Simulation summary

Q: What does r²SCAN+U+rVV10 give for V$_2$NiF$_{12}$ [R$\bar{3}$, #148]?
A: The volume is 11.8 Å³/atom.

Task: estimate the r2SCAN result for GeAs [Cmc21].
Answer: volume 26.6 Å³/atom

Q: What does r2SCAN give for SrP$_3$ [C2/m, #12]?
A: The volume is 22.3 Å³/atom.

Q: What does r²SCAN+U give for Magnéli phase Ti$_6$O$_{11}$?
A: The volume is 10.7 Å³/atom.
In experiments on it, the volume is 10.57 Å³/atom (diffraction).

Q: What does r2SCAN give for AlMo$_2$B$_2$ [P4/mbm, #127]?
A: The volume is 10.8 Å³/atom.

Task: estimate the r2SCAN result for Ga$_2$ZrGe [Cmcm, #63].
Answer: volume 17.6 Å³/atom

Task: estimate the HSEsol result for SnZn$_8$Mg$_3$Te$_{12}$ [P1, #1].
Answer: volume 30.2 Å³/atom

Task: estimate the r2SCAN result for MoIr5Pt2 [R-3m].
Answer: volume 14.6 Å³/atom